Calculated properties

crystal; space group; measured; functional; remark; volume [Å³ per atom]
Cd5S3Se2; Immm; -; r²SCAN; -; 21.3
ZrSHCl; R3m, #160; -; r2SCAN+D3(BJ); -; 16.9
La5Si2O12; C2/m, #12; -; MACE-MPA-0 (machine-learned potential); -; 14.5
LiAuC2; P-6m2, #187; -; r²SCAN; -; 16.1
delafossite ScCuO2; R-3m, #166; volume 12.75 Å³/atom (diffraction); r²SCAN; -; 12.8
Sc6C2Bi3; I4/mmm; -; r²SCAN; -; 21.8
La5Au; P4/mmm, #123; -; GGA-PBEsol; -; 31.1
Mg2VBr6; C2/m; -; PET-OMat-S+D3(BJ) (machine-learned potential); -; 25.8
L21 NbNi2Sn; -; volume 14.58 Å³/atom (diffraction); r²SCAN; -; 14.5
pyrochlore Lu2Sn2O7; -; -; GGA-PBEsol; -; 12.4
Rh3CuAl2; P4/mmm, #123; -; SevenNet-0 (machine-learned potential); -; 13.6
YNbO4; P2/c, #13; YNbO4 (C2/c): volume 12.36 Å³/atom (diffraction); MACE-MPA-0 (machine-learned potential); -; 12.7
Fe4AsP3Se4; P1, #1; -; GGA-PBEsol; -; 14.5
LiPoSeS; F222, #22; -; PET-MAD-S 1.6 (machine-learned potential); -; 23.7
FeCoNi3Pt3; C2/m, #12; -; r2SCAN+rVV10; -; 12.7
AlGa3Te2Se2; P1, #1; -; MACE-MPA-0+D3(BJ) (machine-learned potential); -; 27.3
Rb2In2Se3S; Pm, #6; -; HSE; -; 28.0
V2O3; R-3, #148; V2O3 (R-3c): volume 9.91 Å³/atom (diffraction); PET-OMat-S (machine-learned potential); doubtful: it relaxed to a cell whose proportions differ from the given one's by over 8%; 11.4
MgCd3Te3Se; R3m, #160; -; HSE; -; 33.1
TiMnRhCo; F-43m, #216; -; GGA-PBEsol; -; 13.1
SrRuGe3; I4mm, #107; -; MACE-MPA-0 (machine-learned potential); -; 21.0
Ir3Cu2; R-3m, #166; -; MACE-MPA-0 (machine-learned potential); -; 13.7
IrCo7Ni2; C2/m, #12; -; GGA-PBEsol; -; 10.9
Ta3Nb5; Im-3m, #229; -; HSE12+SOC; -; 18.0